When a (001) slab of rubidium antimonide (RbSb) (P212121) (12.7 Å thick film) is calculated with sX-LDA, the calculated smallest direct gap is 0.966 eV. In the lab, bulk RbSb (P212121) shows a band gap of 0.88 eV. We ran HSE06 on intermetallic Ta4PdIr11 (Amm2) (two dopants in close proximity) and found that its density of states within about 0.4 eV of the Fermi level is 0.277 states/eV per atom. When intermetallic Ni2In5Au3Ag2 (Imm2) is calculated with r²SCAN, the calculated band gap is 0.00 eV. When In3Te (R-3m) is calculated with r²SCAN, the density of states within about 0.2 eV of the Fermi level is 0.384 states/eV per atom and the mean Fermi velocity is 9.569 10⁵ m/s. When beryllium zinc tin arsenide (BeZnSn2As4) (I-42m) is calculated with PET-MAD-S 1.6 (machine-learned potential), the elastic constant C44 is 46.85 GPa, the Poisson's ratio (Hill average) is 0.249, the longitudinal speed of sound in a polycrystal is 4.532 km/s, the transverse speed of sound in a polycrystal is 2.620 km/s and the elastic Debye temperature is 301.0 K. We ran PBEsol on P substituting for Te in CsAlTe2 (C2/c) (1 in 24) and found that its net spin moment of the cell is 1 μB and its largest spin moment on one atom is 0.342 μB. We ran vdW-DF3-opt2 on scandium indium aluminum nitride (ScIn2AlN4) (R3m) and found that its hole mass (harmonic mean over directions) is 0.620 m_e. When As incorporated on the S sublattice (As_S) (site 4 of 5) in Hg3Cd4S5Se2 (Cm) (1 out of 15) is calculated with AM05, the calculated gap between filled and empty levels is 0.000 eV. When an ultrathin sheet of titanium telluride (Ti3Te2) (I4/mmm) (1-layer slab) is calculated with vdW-DF2, the cleavage energy is 0.31 J/m². We ran HSE06+D3 on gallium aluminum selenide (GaAl2Se3) (C2/m) (remark: doubtful: the cell may not be fully relaxed) and found that its lattice constant a is 16.91 Å, its lattice constant b is 3.735 Å, its lattice constant c is 9.853 Å, its density is 3.991 g/cm³ and its β of the conventional cell is 105.3 °. When U2Ni2In (P4/mbm) is calculated with PBEsol, the lattice constant a is 7.446 Å and the lattice constant c is 3.285 Å. Measurements on it find a = 7.374 Å (X-ray diffraction). When the (11-20) surface of Ti2WMoC4 (R3m) (6.1 Å film) is calculated with r²SCAN, the work function is 4.09 eV. We ran rev-vdW-DF2 on P incorporated on the As sublattice (P_As) (4-fold site) in calcium magnesium rhodium arsenide (Ca2MgRh4As3) (P-4m2) (1 out of 12) and found that its density of states within about 0.4 eV of the Fermi level is 0.441 states/eV per atom. When a (11-20) surface slab of lanthanum rhodium germanide (LaRhGe) (slab thickness of about 8 Å, indexed in the ordered cell, Ge atoms nearest the surface replaced with Pb) is calculated with PBEsol, the mean distance to the nearest neighbour is 2.656 Å, the height between the outermost atoms is 7.856 Å and the distance from a replaced site to the nearest atom of the rest of the film is 2.710 Å. We ran SevenNet-l3i5 (machine-learned potential) on yttrium iron germanide (YFeGe) (I4/mmm) (remark: without LO-TO splitting) and found that its top optical phonon is 280 cm⁻¹. When a neutral vacant S site (Va_S) (site 3 of 3) in Cu2BaGeS3Se (P1) (32-atom supercell) is calculated with r²SCAN, the calculated widest gap near the Fermi level is 1.046 eV and the calculated gap between filled and empty levels is 1.046 eV. When Hf2Ti2Ni4Si3Ge (Cm) is calculated with SevenNet-l3i5 (machine-learned potential), the volume is 15.3 Å³ per atom. We ran r2SCAN+rVV10 on the (0001) surface of Ni3Ge2 (R-3m) (18.3 Å film) and found that its density of states within about 0.2 eV of the Fermi level is 0.571 states/eV per atom. When iridium silicide (Ir3Si) (I4/mcm) is calculated with TPSS, the density of states within about 0.4 eV of the Fermi level is 0.585 states/eV per atom. When the (100) triclinic copper tungstate surface (P-1) (4.6 Å thick film) is calculated with r²SCAN (remark: not the ground state), the electron affinity is 4.79 eV. When a neutral vacant Ba site (Va_Ba) in intermetallic Ba2SrZn2Ga2 (R-3m) (28-atom supercell) is calculated with r2SCAN+rVV10, the density of states within about 0.4 eV of the Fermi level is 0.793 states/eV per atom. When a neutral native O interstitial (O_i) in strontium chromium niobium oxide (Sr2CrNbO6) (C2/m) (30-atom supercell) is calculated with r²SCAN (remark: not the ground state), the net spin moment of the cell is 9 μB and the largest spin moment on one atom is 2.471 μB. When a (11-20) slab of cesium potassium mercury antimonide (Cs2K2HgSb2) (R-3m) (6.1 Å thick film) is calculated with TM, the ionization potential is 2.37 eV. We ran r²SCAN on intermetallic Ti12SnPb3 (Imm2) and found that its density is 7.482 g/cm³, its mean distance to the nearest neighbour is 2.822 Å, its lattice constant a is 5.784 Å, its lattice constant b is 9.551 Å, its lattice constant c is 10.56 Å and its mean distance from Sn to its 12 nearest neighbours is 2.950 Å.